Experiment gives Co3B (Pnma) a density of 8.131 g/cm³ (X-ray). When orthorhombic tricobalt boride (#62) is calculated with DFT (r2SCAN), the mass density is 8.43 g cm⁻³, the energy relative to competing phases is 36 meV/atom, the E_coh is 5.20 eV/atom and the total DOS at the Fermi energy is 0.78 per eV per atom.
We ran DFT (r2SCAN) on hexagonal Ca3IrPd2In3 (#189) (NM calculation) and found that its B0 is 76 GPa.
We ran DFT-PBE on monoclinic CsFeSeO4 (#5) and found that its mass density is 3.66 g cm⁻³, its energy relative to competing phases is 40 meV/atom and its E_coh is 4.19 eV/atom.
When LiInSe2 (Pna21) is calculated with r2SCAN+rVV10, the atomic volume is 25.9 Å3/atom.
When Ca3EuO4 (P4/mmm) is calculated with DFT (r2SCAN), the B0 is 112 GPa.
When rhombohedral LaCo3 (#166) is calculated with DFT (r2SCAN), the max. atomic moment is 1.86 μB, the Js is 0.71 T, the magnitude of the spin polarization at the Fermi level is 55 % and the E(lowest non-FM order) − E(FM) is 56 meV per magnetic atom.
In experiments on NaNO3 (R-3c), the shear modulus is 12 GPa (nitratine, single crystal, 298 K, isotropic average). We ran DFT (r2SCAN) on soda niter (sodium nitrate) and found that its elastic shear modulus is 15.6 GPa and its Young's modulus is 40 GPa.
We ran DFT-PBE on cubic Be4O(SO4)3 (#215) and found that its heat of formation is -1.85 eV/atom.
We ran DFT (r2SCAN) on Ag2BaPbSe4 (I222) and found that its heat of formation is -0.77 eV/atom.
We ran r2SCAN+U on monoclinic Na2WCl6 (#14) and found that its atomic volume is 24.7 Å3/atom.
We ran r2SCAN+U on orthorhombic CaV2O5 (#59) and found that its max. atomic moment is 0.71 μB, its Js is 0.00 T and its E(lowest non-FM order) − E(FM) is -15 meV per magnetic atom.
When tetragonal Zr2TiAg (#123) is calculated with optB86b-vdW, the atomic volume is 19.5 Å3/atom.
When trigonal BeHF (#145) is calculated with r2SCAN+rVV10, the mass density is 1.73 g cm⁻³ and the E_coh is 4.12 eV/atom.
We ran DFT-PBE on tetragonal Pu3Ru2Pb (#123) and found that its mass density is 14.17 g cm⁻³, its energy relative to competing phases is -2 meV/atom, its E_coh is 4.58 eV/atom and its total DOS at the Fermi energy is 2.84 per eV per atom.
We ran DFT (r2SCAN) on Rb2CdF4 (I4/mmm) and found that its atomic volume is 19.3 Å3/atom.
We ran a study of an altermagnet's splitting in HSE06 (with r2SCAN's k-mesh correction) on monoclinic NbTcO4 (#7) (remark: from a coarse k-mesh) and found that its HSE06-calculated average altermagnetic (AM) splitting of opposite-spin bands is 0.114 eV.
When CsCdI3 (Pm-3m) is calculated with DFT (r2SCAN), the heat of formation is -1.13 eV/atom.
When triclinic MnAl3O6 (#1) is calculated with r2SCAN+U, the elastic shear modulus is 125 GPa and the Young's modulus is 317 GPa.
We ran DFT (r2SCAN) on tetragonal GdIrPt (#91) and found that its atomic volume is 18.4 Å3/atom.
When tetragonal cesium tetraiodoaluminate (#82) is calculated with DD-r2SCANH with spin-orbit coupling, the minimum direct energy gap less the fundamental gap with the dielectric-dependent hybrid DD-r²SCANH is 0.08 eV.
We ran DFT (r2SCAN) on tetragonal Pd3AuS4 (#84) and found that its atomic volume is 17.9 Å3/atom.
We ran PBE0 on tetragonal YbClF (#129) and found that its computed band gap Eg is 4.02 eV.
We ran r2SCAN+rVV10, from the Fermi surface on Ta2NiTe3 (C2/m) and found that its average Drude plasma frequency is 1.73 eV.
We ran r2SCAN+rVV10 on YRhSn (P-62m) and found that its atomic volume is 20.7 Å3/atom.
We ran r2SCAN+rVV10 on orthorhombic Na2SnS3 (#36) and found that its computed minimum direct band gap is 2.42 eV.
When monoclinic lithium gadolinium tungstate (#13) is calculated with hybrid DFT (HSE06), the max. atomic moment is 6.87 μB, the Js is 0.00 T and the E(lowest non-FM order) − E(FM) is -1 meV per magnetic atom.
We ran r2SCAN+U on orthorhombic Cs2Co2O5 (#51) and found that its max. atomic moment is 2.77 μB, its Js is 0.00 T and its E(lowest non-FM order) − E(FM) is -451 meV per magnetic atom.
We ran DFT-PBE on Tl2SnCl6 (Fm-3m) and found that its heat of formation is -1.07 eV/atom.
When SrBiO2I (Cmcm) is measured, the volume is 22.80 Å³/atom (diffraction). We ran r2SCAN+rVV10 on orthorhombic SrBiO2I (#63) and found that its atomic volume is 22.8 Å3/atom.
We ran DFT (r2SCAN) on KCuMnTe2 (I-4m2) and found that its heat of formation is -0.72 eV/atom.
When V2SeBr3 (Ima2) is calculated with r2SCAN+U, the mass density is 4.51 g cm⁻³ and the energy relative to competing phases is 62 meV/atom.
We ran r2SCAN+rVV10 on tetragonal TlAgCdSe2 (#119) and found that its B0 is 38 GPa.